Zn3Be3Se5Te (P3m1) by GW (G0W0 from r2SCAN) → calculated E_g (direct) 3.204 eV
InAl2GaP2Sb2 (Pm) by LDA (remark: doubtful: the gap is so narrow that the bands may be crossed or inverted) → calculated E_g (direct) 0.110 eV
CsNbBr6 (R-3m) by DD-r2SCANH → calculated E_g (direct) 3.326 eV
TlCdFBr2 (P2_1/m), +0.5% biaxial strain parallel to (001) by HSE06 → calculated E_g (direct) 4.253 eV
YOBr (R-3m) by LDA → calculated E_g (direct) 4.354 eV
NaGeO6I (P312) by PBE0 → calculated E_g (direct) 5.679 eV
BaNiO2 (Cmcm) by TASK → calculated E_g (direct) 0.942 eV
GaCl3 (P-1) by DD-r2SCANH+SOC → calculated E_g (direct) 7.779 eV
ordered Ge0.25Si0.75 (P2/m), -1% biaxial strain parallel to (010) by r2SCAN+rVV10 → calculated E_g (direct) 0.365 eV
In2Ge2O7 (C2/m), P = 12 GPa by PBEsol → calculated E_g (direct) 2.514 eV [measured: In2Ge2O7 (C2/m) at ambient pressure: band gap 4.43 eV]
tetradymite-type Sb2SeTe2, P = 1 GPa by HSE12s → calculated E_g (direct) 0.182 eV [measured: Sb2SeTe2 (R-3m) at ambient pressure: band gap 0.34 eV (296 K, optical transmission)]
MgTl2SiSe4 (I-42m) by HSE06 → calculated E_g (direct) 1.278 eV
Li3PSe4 (Pmn2_1), P = 3 GPa by GW (G0W0 from HSE06) → calculated E_g (direct) 3.719 eV
CsTaO3 (Cmmm) by LDA → calculated E_g (direct) 2.226 eV
GaAl2Sb3 (I-4m2) by DD-PBE0 → calculated E_g (direct) 1.001 eV
Pb3MgSe2Te2 (R3m) by r2SCAN → calculated E_g (direct) 1.035 eV
Cu2MgSiSe2Te2 (C2) by r2SCAN+D3(BJ) → calculated E_g (direct) 1.190 eV
RbIO3 (Pmn2_1), at the lattice parameters of CsIO3 by HLE17 → calculated E_g (direct) 3.868 eV [measured: unstrained RbIO3 (R3m): band gap 4.0 eV (powder)]
HgZn4STe4 (I-4) by HSE06 → calculated E_g (direct) 1.728 eV
ordered Mg0.5Cd0.5Se (P-4m2), -3.6% biaxial strain parallel to (001) by HSEsol → calculated E_g (direct) 2.298 eV
O (Cmcm) by LDA → calculated E_g (direct) 1.088 eV
Rb2Li2ThO4 (C2/m), +1.5% biaxial strain parallel to (010) by rMS-RPBEl (remark: doubtful: the cell isn't fully relaxed) → calculated E_g (direct) 3.797 eV
HfSn2GeO8 (Cmmm) by HSE06 → calculated E_g (direct) 3.673 eV
Ti3SnO8 (P-43m) by HSE12s+SOC → calculated E_g (direct) 4.457 eV